First-principles data

| formula | symmetry | system | method | remark | result | lab value |
|---|---|---|---|---|---|---|
| monoclinic ZrSnO4 | P2/c, #13 | - | DFT-r2SCAN | - | density 6.21 g/cc; formation energy with respect to competing phases 40 meV/atom; energy of cohesion 6.15 eV/atom | - |
| rhombohedral Li2CdCl4 | R-3m, #166 | - | r²SCAN+rVV10 | - | total magnetic moment per atom 0.00 Bohr magnetons per atom | - |
| TlSbF8 | P-1 | - | DFT-HSE06 | - | calculated E_gap 5.11 eV | - |
| tetragonal PuZrSb | I4/mmm, #139 | - | r²SCAN+rVV10 | - | density 9.68 g/cc; formation energy with respect to competing phases 44 meV/atom; energy of cohesion 4.90 eV/atom; density of states at the Fermi level 0.93 per eV per atom | - |
| orthorhombic Ba2Pd2Cd | Immm, #71 | (011) surface | DFT-r2SCAN | - | specific surface energy 0.45 J/m^2 | - |
| CuI–20% CuBr solid solution with 10^16.5 cm⁻³ S doping, grown at 350 °C (anion share 0.66) | - | - | HSE (33% exact exchange) defect energies in mass action | - | log₁₀ of the free-hole density nh in cm⁻³ 19.42; log₁₀ of the concentration of compensating charges in cm⁻³ 14.49; log₁₀(solubility/cm⁻³) 18.76; supersaturation of the dopant -0.281 eV | - |
| AlAs–40% GaAs solid solution with 10^18.93 cm⁻³ Zn doping, grown at 750 °C (anion share 0.5) | - | - | VASP (PBEsol with hybrid band edges) | - | log₁₀ of the free-hole density nh in cm⁻³ 18.50; acceptor ionization energy EA 0.0657 eV; supersaturation of the dopant -0.0543 eV | - |
| GaAs:Zn ([Zn] = 10^18.5 cm⁻³, growth temperature 850 °C, anion share 0) | - | - | VASP (PBEsol with hybrid band edges) | in holes, at the solubility limit | log10 doping limit (cm⁻³) 19.31 | - |
| Ba2P2O7 | C2/c | - | DFT-r2SCAN | - | average volume per atom 15.3 Å^3/atom | Ba2P2O7 (Pnma): volume 16.36 Å³/atom (296 K, diffraction) |
| rhombohedral cesium nonachlorodibismuthate | R3m, #160 | - | r²SCAN+rVV10 | - | average volume per atom 32.3 Å^3/atom | - |
| hexagonal K3LuSi2O7 | P63/mmc, #194 | - | DFT-r2SCAN | - | average volume per atom 15.2 Å^3/atom | volume 15.09 Å³/atom (diffraction) |
| HO–Si(O)(O)–O–Si–CH3 surface dimer at +0.5% strain | - | - | VASP (PBE, half hole) | - | O 1s chemical shift 1.32 eV; ΔEB(Si 2p) of the right atom 1.25 eV | - |
| monoclinic ThGe(PO4)2 | Pc, #7 | treated as non-magnetic | DFT-r2SCAN | - | formation energy from the elements -2.69 eV/atom | - |
| orthorhombic IrPTe | Pbca, #61 | - | HSE06+D3 | - | average volume per atom 18.1 Å^3/atom | - |
| strained W–6Os (glide component −0.6%, normal component +1%) | - | - | PBE in a virtual crystal | - | shear modulus G 152 GPa; tetragonal shear modulus C′ 157 GPa; τP 0.699 GPa | - |
| cubic Tl2Ti2O7 | Fd-3m, #227 | - | DFT-r2SCAN | - | total magnetic moment per atom 0.00 Bohr magnetons per atom | - |
| Pt/Os(0001) at 160 °C and 10000 Pa | - | - | VASP (RPBE) | counted from water less hydrogen | energy of O* 1.87 eV | - |
| L12 La3In | Pm-3m, #221 | (110) surface | DFT-r2SCAN | - | work function Φ 2.78 eV | - |
| ⅔ Cl + ⅓ CN on Si(111) | - | - | VASP (PBE) | - | energy of grafting -0.388 eV per site; IE 6.88 eV; electron affinity energy 6.31 eV | - |
| MgZn2-type YRe2 | - | (10-10) surface | DFT-PBE | - | specific surface energy 2.03 J/m^2 | - |
| cubic cerium(IV) oxide | - | - | DFT-r2SCAN | - | EST (hole) 0.08 eV; depth of the hole polaron level 0.76 eV | - |
| trigonal Na2ZrP2 | P-3m1, #164 | - | DFT-r2SCAN | - | calculated min. direct gap 0.84 eV | - |
| MoS2, doped with 10^19.5 cm⁻³ Nb, grown at 700 °C with anion share 0.7 | - | - | HSE06 defect energies in mass action | an upper limit | log₁₀ of the concentration of compensating charges in cm⁻³ 12 | - |
| GaP containing 2×10¹⁶ cadmium atoms/cm³ at a strain of +0.6% | - | - | VASP (r²SCAN) | the next with an even envelope | energy splitting to the next level 35.2 meV | - |